First-principles data

Ba2MgAu3Zn4 in P-4m2, Mn substituting for Mg, 1 in 4
functional: r²SCAN
DOS near E<sub>F</sub> (about ±0.4 eV): 0.502 states/eV per atom
spin polarization near E<sub>F</sub>: -4.49 %
net spin magnetic moment per cell: 3.992 μ_B
max. atomic spin moment m<sub>s</sub>: 4.326 μ_B

Nb4AuZnC2 in P-6m2
functional: BLYP
DOS near E<sub>F</sub> (about ±0.4 eV): 0.514 states/eV per atom

Fe7Al4Ge6 in Im-3m
functional: r²SCAN
remark: doubtful
DOS near E<sub>F</sub> (about ±0.4 eV): 0.420 states/eV per atom
spin polarization near E<sub>F</sub>: -52.38 %
max. atomic spin moment m<sub>s</sub>: 2.026 μ_B

Sc<sub>3</sub>Se<sub>2</sub> in #62, W<sub>Sc</sub> defect (site 2 of 3), substitution level 1/24
functional: r2SCAN+SOC
DOS near E<sub>F</sub> (about ±0.4 eV): 0.571 states/eV per atom

ordered NbW<sub>0.5</sub>Mo<sub>0.5</sub> in #123, Mo<sub>Nb</sub><sup>0</sup> defect, 32-atom supercell
functional: r2SCAN+SOC
DOS near E<sub>F</sub> (about ±0.4 eV): 0.619 states/eV per atom

Mo<sub>6</sub>PtNi in #123, vanadium atom occupying a Mo lattice site (next to 8 Mo and 4 Ni), substitution level 1/24
functional: SG4
DOS near E<sub>F</sub> (about ±0.4 eV): 0.943 states/eV per atom

Sc<sub>2</sub>AlSe in #166
functional: OFR2
DOS near E<sub>F</sub> (about ±0.4 eV): 0.416 states/eV per atom

Hf3Ta2S2Se8 in P1, I substituting for Se (site 1 of 8), 1 in 16
functional: optB88-vdW
DOS near E<sub>F</sub> (about ±0.4 eV): 0.259 states/eV per atom

Ta<sub>4</sub>FeP in #124
functional: r²SCAN
DOS near E<sub>F</sub> (about ±0.4 eV): 0.746 states/eV per atom

SnSbAs<sub>2</sub> in #160
functional: HSE
DOS near E<sub>F</sub> (about ±0.4 eV): 0.373 states/eV per atom

CsCl-type NiMn, Ag<sub>Mn</sub> defect, substitution level 1/16
functional: r²SCAN
DOS near E<sub>F</sub> (about ±0.4 eV): 0.435 states/eV per atom
spin polarization near E<sub>F</sub>: -28.00 %
net spin magnetic moment per cell: 71.64 μ_B
max. atomic spin moment m<sub>s</sub>: 3.868 μ_B

MgInAl in #129, V<sub>In</sub><sup>0</sup> defect, 54-atom supercell
functional: HSE
remark: doubtful
DOS near E<sub>F</sub> (about ±0.4 eV): 0.409 states/eV per atom

Ta<sub>2</sub>NbAl<sub>9</sub> in #139, Pb<sub>Al</sub> defect (site 4 of 4), substitution level 1/36
functional: vdW-DF
DOS near E<sub>F</sub> (about ±0.4 eV): 0.184 states/eV per atom

InGa5Al2N4P4 in P1
functional: DFT-LDA
DOS near E<sub>F</sub> (about ±0.4 eV): 0.065 states/eV per atom

filled skutterudite BaOs<sub>4</sub>Sb<sub>12</sub>, V<sub>Os</sub><sup>0</sup> defect, 34-atom supercell
functional: HSE12
DOS near E<sub>F</sub> (about ±0.4 eV): 0.248 states/eV per atom

Ag2 Al1 Mn1 S4 in I-4, V_Ag⁰ defect (site 1 of 2), 32-atom cell
functional: r²SCAN
remark: doubtful: the average over energy may be far from the value at the Fermi level itself, and can even change the other way
DOS near E<sub>F</sub> (about ±0.4 eV): 0.373 states/eV per atom

cubic zirconium nitride, Cr<sub>Zr</sub> defect, 12.5% Cr-doped
functional: optB88-vdW
DOS near E<sub>F</sub> (about ±0.4 eV): 0.418 states/eV per atom
spin polarization near E<sub>F</sub>: -6.30 %
net spin magnetic moment per cell: 0.990 μ_B
max. atomic spin moment m<sub>s</sub>: 1.485 μ_B

La<sub>6</sub>In<sub>2</sub>C in #225, In<sub>i</sub><sup>0</sup> defect, 36-atom supercell
functional: r2SCAN+SOC
DOS near E<sub>F</sub> (about ±0.4 eV): 0.894 states/eV per atom

Ru<sub>2</sub>Al<sub>3</sub> in #139, Mo<sub>Al</sub> defect (next to 6 Al and 8 Ru), substitution level 1/15
functional: GGA-PBEsol
DOS near E<sub>F</sub> (about ±0.4 eV): 0.258 states/eV per atom

V15Co in Cmmm
functional: GGA-PBEsol
DOS near E<sub>F</sub> (about ±0.4 eV): 1.419 states/eV per atom
polycrystalline shear modulus in the Voigt-Reuss-Hill approximation: 35.77 GPa
E<sub>VRH</sub>: 101.3 GPa
Poisson's ratio (Hill): 0.417
lab value: V0.9375Co0.0625 (alloy, Im-3m): shear modulus = 52.5 GPa (ultrasonic pulse-echo)

InAuNiSn in #156, V<sub>Sn</sub><sup>0</sup> defect (site 2 of 3), 36-atom supercell
functional: GGA-PBEsol
DOS near E<sub>F</sub> (about ±0.4 eV): 0.441 states/eV per atom

Ir2 Si1 in Pnma, bismuth replacing iridium (site 1 of 2), substituted fraction x = 1/16
functional: GGA-PBEsol
DOS near E<sub>F</sub> (about ±0.4 eV): 0.519 states/eV per atom

Sr<sub>2</sub>CuO<sub>3</sub> (distrontium cuprate) in #71, Ta<sub>Cu</sub> defect, substitution level 1/5
functional: TM
DOS near E<sub>F</sub> (about ±0.4 eV): 0.164 states/eV per atom

YRh<sub>2</sub>GaSi in #129, Ga<sub>i</sub><sup>0</sup> defect, 30-atom supercell
functional: GGA-PBEsol
DOS near E<sub>F</sub> (about ±0.4 eV): 0.406 states/eV per atom